formula & symmetry & case & method & remark & result & lab value \\
\hline
V2Al3 & C2/m & neutral Al vacancy (Vac_Al) (14-fold site), periodic cell with 30 atoms & HISS & - & density of states within about 0.4 eV of the Fermi level 0.317 states/eV per atom & - \\
HfTi3Al2 & P-3m1 & substitutional Pb impurity at the Al site (Pb_Al), 1/12 substitution & DFT (r2SCAN) & - & density of states within about 0.4 eV of the Fermi level 0.910 states/eV per atom & - \\
RbWCl6 & R-3m & substitutional Mn impurity at the W site (Mn_W), 1/4 substitution & r2SCAN+rVV10 & doubtful: the cells may be in different spin or electronic states, so their differences needn't come from the stated change & density of states within about 0.4 eV of the Fermi level 0.239 states/eV per atom & - \\
InGa2Te4 & I-4 & - & DFT (PBEsol) & - & density of states within about 0.4 eV of the Fermi level 0.487 states/eV per atom & - \\
Nb4NiInC2 & P-6m2 & neutral O interstitial, 32-atom cell & hybrid DFT (HSE06) & - & density of states within about 0.4 eV of the Fermi level 0.379 states/eV per atom & - \\
Ta3W2Mo4 & P-3m1 & neutral Mo vacancy (next to 4 Ta and 4 W), 36-atom cell & DFT (r2SCAN) & - & density of states within about 0.4 eV of the Fermi level 0.538 states/eV per atom & - \\
NiGa5 & I4/mcm & - & DFT (r2SCAN) & doubtful & density of states within about 0.4 eV of the Fermi level 0.233 states/eV per atom & - \\
HfZrRh2Cu2Zn2 & C222 & - & DFT (PBEsol) & - & density of states within about 0.4 eV of the Fermi level 0.576 states/eV per atom; energy of mixing from HfRhCuZn and ZrRhCuZn in the I-4m2 structure 0.165 meV/atom & - \\
rhombohedral LaFeO3 & R-3c & - & r2SCAN+rVV10 & - & density of states within about 0.4 eV of the Fermi level 0.217 states/eV per atom; spin polarisation near the Fermi level -29.14 %; largest spin moment on one atom 3.985 μB & LaFeO3 (orthorhombic perovskite, Pnma): ordered moment = 4.6 μB (for Fe) \\
Sr2CaNi9 & R3m & - & DFT (r2SCAN) & - & density of states within about 0.4 eV of the Fermi level 0.870 states/eV per atom; spin polarisation near the Fermi level -51.49 %; largest spin moment on one atom 0.477 μB; energy of mixing from CaNi3 and SrNi3 in the R-3m structure 3.651 meV/atom & - \\
SrLaGe4 & I-4m2 & neutral antisite Sr on the La sublattice (Sr_La), periodic cell with 30 atoms & MS-PBEl & - & density of states within about 0.4 eV of the Fermi level 0.332 states/eV per atom & - \\
Zr6BiSb & Pm-3 & As substituting for Bi, 1 in 4 & hybrid DFT (HSE06) & - & density of states within about 0.4 eV of the Fermi level 0.989 states/eV per atom & - \\
Mn2CoZn & P4mm & substitutional Ir impurity at the Co site (Ir_Co), 1/8 substitution & DFT (PBEsol) & doubtful & density of states within about 0.4 eV of the Fermi level 1.006 states/eV per atom; spin polarisation near the Fermi level 43.61 %; net spin moment of the cell 11.25 μB; largest spin moment on one atom 2.325 μB & - \\
1T-zirconium ditelluride & - & - & HSE06+D3(BJ) & - & density of states within about 0.4 eV of the Fermi level 0.164 states/eV per atom & - \\
RuZn3Cd3 & C2/m & - & SCAN+rVV10 & - & density of states within about 0.4 eV of the Fermi level 0.372 states/eV per atom & - \\
HfPt4In & P21/m & Ir substituting for Pt (next to 3 Hf, 1 In and 8 Pt), 1 in 16 & hybrid DFT (HSE06) & - & density of states within about 0.4 eV of the Fermi level 0.324 states/eV per atom & - \\
TaTi19Rh12 & I4/mmm & - & TM & - & density of states within about 0.4 eV of the Fermi level 0.850 states/eV per atom & - \\
Nb48Te15Br & Pm-3 & - & DFT (r2SCAN) & - & density of states within about 0.4 eV of the Fermi level 0.520 states/eV per atom & - \\
Nb4InC2O & P-6m2 & - & DFT (PBEsol) & - & density of states within about 0.4 eV of the Fermi level 0.450 states/eV per atom & - \\
Hf6PtTe2 & P31m & neutral Te-on-Hf antisite (11-fold site), 27-atom cell & SCAN & - & density of states within about 0.4 eV of the Fermi level 0.598 states/eV per atom & - \\
Y2GaSnGe & P21/m & neutral Ga vacancy (V_Ga), periodic cell with 30 atoms & rev-vdW-DF2 & - & density of states within about 0.4 eV of the Fermi level 0.547 states/eV per atom & - \\
C16 Al2Cu & - & substitutional Ni impurity at the Al site (Ni_Al), doped with 3.12% nickel & hybrid DFT (HSE06) & - & density of states within about 0.4 eV of the Fermi level 0.290 states/eV per atom & - \\
NbMoS2Se2 & Pmm2 & neutral H at an interstitial site (H_i), periodic cell with 24 atoms & HSE06+D3(BJ) & - & density of states within about 0.4 eV of the Fermi level 0.252 states/eV per atom & - \\
Heusler FeCo2Ge & Fm-3m & substitutional Al impurity at the Co site (Al_Co), 1/16 substitution & DFT (PBEsol) & - & density of states within about 0.4 eV of the Fermi level 1.081 states/eV per atom; spin polarisation near the Fermi level -65.66 %; net spin moment of the cell 41.5 μB; largest spin moment on one atom 2.804 μB & - \\